[optB88-vdW] Ta5HfN6 in P-62m: density of states within about 0.4 eV of the Fermi level = 0.137 states/eV per atom
[RPBE] calcium zinc oxide CaZn3O4 in Fmm2, No. 42, I-42m atomic arrangement: volume = 14.0 Å³/atom
[DFT-PBEsol] titanium oxide TiO2 in Fm-3m, No. 225, fixed ZrO2 cell: lowest optical phonon at the zone centre (negative if imaginary) = -245.4 cm⁻¹
[r2SCAN+rVV10] cubic HfO2 in Fm-3m: electron effective mass = 0.84 m_e
[HSE06@PBE] Ga2TeSe, sheet: computed smallest direct gap = 1.944 eV
[DFT-r2SCAN] titanium hafnium niobium carbide TiHf2NbC4 in C2/m, No. 12: shortest distance from Hf to its first shell of neighbours = 2.274 Å, longest distance from Hf to its first shell of neighbours = 2.310 Å
[DFT-PBE] HfZr2NbO8 in Pmm2, +2.4% biaxial strain in the (001) plane: volume = 11.7 Å³/atom
[DFT-PBEsol] Ga-Mn compound GaMn in P4/mmm, No. 123, fixed NiMn cell: magnetic moment = 0.00 μB/atom
[DFT-PBEsol] iridium cobalt platinum silicide IrCoPtSi6 in P3m1, No. 156, pressure: 4.5 GPa: lattice constant a = 3.906 Å, lattice constant c = 9.660 Å, density = 7.997 g/cm³, mean distance to the nearest neighbour = 2.339 Å, mean distance from the Pt site to its 8 nearest neighbours = 2.458 Å
[DFT (LDA)] HfZrS2Se2 in Pm: computed smallest direct gap = 0.522 eV
[DFT-PBEsol] InGaScAlO6 in Cm, +3% uniaxial strain along [010]: energy relative to the unstrained cell = 7.254 meV/atom, uniaxial stress, positive in tension = 7.061 GPa
[PET-OMat-S (machine-learned potential)] CuGaSSe in Cc, No. 9: lowest optical phonon at the zone centre (negative if imaginary) = 66.56 cm⁻¹
[DFT-PBEsol] Ge3HfO8 in P2/m, No. 10 (remark: without LO-TO splitting): highest zone-center phonon = 814 cm-1
[DFT-PBEsol] TaZrSi2 in R-3m, on the lattice of TaNbSi2: computed band gap = 0.00 eV
[DFT-r2SCAN] HfZr2O6 in P-3m1: formation energy = -3.70 eV/atom
[revPBE] copper manganese chloride CuMnCl4 in Cmmm, No. 65: magnetic moment = 0.67 μB/atom
[AM05] magnesium palladium arsenide Mg3Pd3As4 in P-43m, No. 215: formation energy = -0.28 eV/atom
[PET-MAD-S 1.6 (machine-learned potential)] Ir2Pd in I4/mmm, -3% uniaxial strain along [001]: volume = 14.3 Å³/atom
[DFT-PBE] B1 InN: bulk modulus = 155 GPa [expt.: bulk modulus = 163 GPa (rock-salt, high-pressure phase, zero-pressure value, energy-dispersive XRD)]
[DFT-PBEsol] 8H-CSi, (10-10) biaxial strain, ε = +3%: volume = 10.9 Å³/atom [expt.: unstrained CSi (8-layer polytype, P63mc): volume = 10.34 Å³/atom (diffraction)]
[rev-vdW-DF2] SbB5P6 in Amm2, on the lattice of AlB5P6: density of states within about 0.4 eV of the Fermi level = 0.278 states/eV per atom
[DFT-PBEsol] calcium mercury antimonide CaHg2Sb2 in I4/mmm, No. 139: density of states within about 0.2 eV of the Fermi level = 0.474 states/eV per atom
[RPBE] barium strontium oxide BaSr2O3 in P-3m1, No. 164 (remark: without LO-TO splitting): highest zone-center phonon = 409 cm-1
[optB88-vdW] sulvanite-type Cu3TaSe4 in P-43m, +2.4% uniaxial strain along [111], other dimensions held: electron effective mass = 1.11 m_e
[r2SCAN+D3(BJ)] K2NaInAs2 in Ibam: lowest optical phonon at the zone centre (negative if imaginary) = 73.56 cm⁻¹
[DFT-PBE] anyuiite (AuPb2): volume = 26.9 Å³/atom [expt.: volume = 25.13 Å³/atom (diffraction)]
[DFT-r2SCAN] Mg6SeTe5 in Cm, No. 8: computed smallest direct gap = 2.966 eV
[rSCAN] CN2Ti3 in P21/m, No. 11: density of states within about 0.4 eV of the Fermi level = 0.354 states/eV per atom
[DFT-PBE] GaS2SbTe in Imm2, No. 44: lattice constant a = 7.356 Å, lattice constant b = 8.905 Å, lattice constant c = 9.866 Å, density = 3.939 g/cm³, mean distance to the nearest neighbour = 2.464 Å
[DFT-r2SCAN] calcium manganese bismuth oxide Ca2Mn2Bi6O13 in Pm, No. 6: magnetic moment = 0.00 μB/atom
[HSE06@PBE] ordered NaBr0.75Cl0.25 in Pm-3m, No. 221, (001) biaxial strain, ε = +2%: computed smallest direct gap = 5.442 eV
[rigid-ion Morse (force field)] ordered MgSn0.5Ge0.5O3 in R3, No. 146: lowest optical phonon at the zone centre (negative if imaginary) = 189.4 cm⁻¹